{"compound": "MnSc₂VO₆", "space_group": "#146", "method": "r2SCAN meta-GGA", "computed lowest direct bandgap [eV]": 0.78}
{"compound": "Sn₅I₁₂", "space_group": "#149", "method": "HSE06 hybrid DFT", "computed lowest direct bandgap [eV]": 1.02}
{"compound": "TiIrZnAl", "space_group": "#216", "method": "HSE06 hybrid DFT", "computed lowest direct bandgap [eV]": 1.40}
{"compound": "Ta3Rh2IrSn3", "space_group": "Imm2", "method": "HSE06 hybrid DFT", "computed lowest direct bandgap [eV]": 1.86}
{"compound": "NaYCdO₃", "space_group": "#12", "method": "HSE06 hybrid DFT", "computed lowest direct bandgap [eV]": 3.75}
{"compound": "Ni(OH)2", "space_group": "P-3m1", "method": "HSE06 hybrid DFT", "computed lowest direct bandgap [eV]": 4.55, "crystal density [g/cc]": 3.86, "experiment": "band gap 3.5 eV (powder, UV-Vis diffuse reflectance edge), density 3.94 g/cm³ (X-ray)"}
{"compound": "Rb₃KNa₂P₂", "space_group": "#164", "method": "HSE06 hybrid DFT", "computed lowest direct bandgap [eV]": 0.93}
{"compound": "BaY2CuO5", "space_group": "Pnma", "method": "HSE06 hybrid DFT", "computed lowest direct bandgap [eV]": 3.77}
{"compound": "TlSbSe2", "space_group": "P21/m", "method": "HSE06+D3", "computed lowest direct bandgap [eV]": 1.12, "crystal density [g/cc]": 7.61, "experiment": "TlSbSe2 (monoclinic, P21): band gap 0.82 eV (single crystal)"}
{"compound": "RbLaHf₂O₆", "space_group": "#123", "method": "HSE06 hybrid DFT", "computed lowest direct bandgap [eV]": 5.14}
{"compound": "CsVF₃", "space_group": "#221", "method": "HSE06 hybrid DFT", "computed lowest direct bandgap [eV]": 5.00, "crystal density [g/cc]": 5.06}
{"compound": "YMnO3", "space_group": "P21/m", "method": "r2SCAN+U", "computed lowest direct bandgap [eV]": 1.94, "experiment": "YMnO3 (P63cm): optical gap 1.35 eV (powder, absorption edge)"}
{"compound": "KLiSO₄", "space_group": "#173", "method": "r2SCAN0", "computed lowest direct bandgap [eV]": 8.48, "crystal density [g/cc]": 2.43, "ΔE vs. competing phases [meV per atom]": -10, "experiment": "density 2.393 g/cm³"}
{"compound": "TlBa2TaO6", "space_group": "Fm-3m", "method": "r2SCANh", "computed lowest direct bandgap [eV]": 4.06, "crystal density [g/cc]": 8.45, "ΔE vs. competing phases [meV per atom]": -42}
{"compound": "Ba₂CdAs₂", "space_group": "#36", "method": "HSE06 hybrid DFT", "computed lowest direct bandgap [eV]": 1.02}
{"compound": "SrP₃", "space_group": "#12", "method": "HSE06 hybrid DFT", "computed lowest direct bandgap [eV]": 0.96, "crystal density [g/cc]": 3.37, "ΔE vs. competing phases [meV per atom]": -32}
{"compound": "BaBeSi2Te6", "space_group": "P1", "method": "HSEsol", "computed lowest direct bandgap [eV]": 2.05, "crystal density [g/cc]": 5.23}
{"compound": "RbLiY₂Te₄", "space_group": "#166", "method": "HSE06 hybrid DFT", "computed lowest direct bandgap [eV]": 2.88}
{"compound": "Mn₃Cr₂O₆", "space_group": "#12", "method": "r2SCAN+U", "computed lowest direct bandgap [eV]": 2.48}
{"compound": "NaSnN", "space_group": "#186", "method": "DFT (PBE)", "computed lowest direct bandgap [eV]": 1.23}
{"compound": "NaLi₅(CO₃)₃", "space_group": "#6", "method": "HSE06 hybrid DFT", "computed lowest direct bandgap [eV]": 6.63, "crystal density [g/cc]": 2.24, "ΔE vs. competing phases [meV per atom]": 28}
{"compound": "Cs₃TeI", "space_group": "#161", "method": "HSE06 hybrid DFT", "computed lowest direct bandgap [eV]": 2.16}
{"compound": "KAuO", "space_group": "#139", "method": "HSE06 hybrid DFT", "computed lowest direct bandgap [eV]": 3.03}
{"compound": "Li2MnSiO4", "space_group": "Pmn21", "method": "DFT (PBE)", "computed lowest direct bandgap [eV]": 2.51}